Simulation summary

Task: estimate the r2SCAN result for NaS4I in I41/amd, tetragonal (remark: doubtful).
Answer: E_f -0.16 eV per atom

Task: estimate the PBEsol result for LiBSnO4 in I-4, tetragonal.
Answer: bulk modulus 82 GPa

Task: estimate the PBEsol result for LaAg in Pm-3m (remark: without LO-TO splitting).
Answer: highest optical phonon frequency at Γ 104 cm-1

Q: What does LDA (VWN) give for half-Heusler ScNiSb in F-43m (at 2.5 GPa) (remark: doubtful: the gap is so narrow that the bands may be inverted)?
A: The harmonic mean of the directional hole effective masses is 0.362 m_0.

Task: estimate the PBEsol result for D0c Pt3Al.
Answer: bulk modulus 250 GPa

Task: estimate the PBEsol result for B4PN3 in P-43m, cubic.
Answer: density 3.317 g/cc, mean NN distance 1.660 Å, a 3.875 Å, average distance from P to its 4 nearest neighbors 1.812 Å and average distance from N to its 4 nearest neighbors 1.638 Å

Q: What does PBEsol give for SrHgO2 in R-3m, rhombohedral (-0.75% biaxial strain in the (0001) plane)?
A: The elastic stiffness coefficient c33 is 201.9 GPa, the elastic stiffness coefficient c44 is 4.56 GPa, the strain energy per atom is 0.674 meV per atom, the half-trace of the in-plane stress tensor (compression negative) is -0.650 GPa and the Poisson's ratio from the Hill-averaged bulk and shear moduli is 0.395.

Q: What does PBE+D3(BJ) give for SrGaSiH in P3m1, trigonal (+3.6% biaxial strain in the (0001) plane)?
A: The strain energy per atom is 22.74 meV per atom and the half-trace of the in-plane stress tensor (compression negative) is 5.140 GPa.

Task: estimate the PBE result for T2-MgAl2C2 in P-3m1, trigonal (at 4 GPa).
Answer: volume per atom 11.3 Å3/atom
When MgAl2C2 (P-3m1) at ambient pressure is measured, the volume is 11.49 Å³/atom (298 K, diffraction).

Q: What does HSE06@PBE give for ordered Ga0.75Al0.25P in P-4m2, tetragonal (on the lattice of Ga3AlAs4)?
A: The theoretical direct gap Eg,dir is 1.949 eV.

Task: estimate the PBEsol result for magnesium metasilicate ilmenite (at 9 GPa) (remark: without LO-TO splitting).
Answer: highest optical phonon frequency at Γ 816 cm-1
As measured, MgSiO3 (R-3) at ambient pressure has a highest zone-centre phonon of 802 cm⁻¹ (powder, 293 K, Raman spectroscopy).

Task: estimate the PBEsol+D3 result for beta-lithium antimonide (-1.6% uniaxial strain along [110]) (remark: doubtful: the result may have an error that comes from the set-up or the analysis).
Answer: electron effective mass 0.36 m_0